Crystal; Symmetry; Functional; Remark; V/N [Å3/atom]; measured
zincblende CdS; -; SevenNet-l3i5 (machine-learned potential); -; 26.2; volume = 24.81 Å³/atom (diffraction)
ordered InP0.5As0.5; P3m1; GGA-PBE; -; 27.8; -
wurtzite InAs; P63mc; MACE-MPA-0 (machine-learned potential); -; 29.7; InAs (F-43m): volume = 27.79 Å³/atom (diffraction)
Co3 Ni2 Ru1; Pmmm; GGA-PBEsol; -; 10.9; -
C1 Hf2 N2 Ti1; P-3m1; PET-OMat-S (machine-learned potential); -; 11.3; -
hexagonal LaH3O3; P63/m; DFT-LDA; -; 9.6; -
TaNbGa6; Cmme; MACE-MPA-0 (machine-learned potential); -; 15.7; -
rocksalt GeSe; -; DFT-LDA; -; 20.9; GeSe (Pnma): volume = 22.57 Å³/atom (diffraction)
CoNi3Si8; Pmmm; GGA-PBEsol; -; 12.8; -
Cl12 Cs1 Pt2 Rb3; P-4m2; MACE-MPA-0 (machine-learned potential); -; 31.8; -
Cd1 Mn1 Se1 Te1; R3m; GGA-PBEsol; not the ground state; 28.8; -
HfO2; Pbca; SevenNet-l3i5 (machine-learned potential); -; 11.7; volume = 11.04 Å³/atom (diffraction)
Br1 I1 Pb1; R3m; rev-vdW-DF2; -; 39.0; -
ScGaO3; R3c; GGA-PBEsol; -; 10.6; -
Al6 Ni1; R-3m; GGA-PBEsol; -; 15.0; -
Cu2 Ni1; Immm; GGA-PBE; -; 11.5; -
Li2 Nb1 O6 Ta1; R3; PET-MAD-S 1.6+D3(BJ) (machine-learned potential); -; 10.3; -
Lu2 Nb1 O16 Si4 Ta1; P-4m2; GGA-PBE; -; 10.9; -
SrCuSb; P63/mmc; PET-OMAD-S (machine-learned potential); -; 25.1; -
Pb4HfZrSn2O12; Amm2; GGA-PBE; -; 14.6; -
N2 Sc1 Ti1; P4/mmm; GGA-PBE; -; 10.5; -
Ca1 O12 Sr3 W2 Zn2; P1; vdW-DF-C09; -; 12.3; -
body-centered cubic K; -; GGA-PBE; doubtful; 73.6; volume = 72.23 Å³/atom (78 K, diffraction)
InAlSb2; R3m; SevenNet-0 (machine-learned potential); -; 33.2; -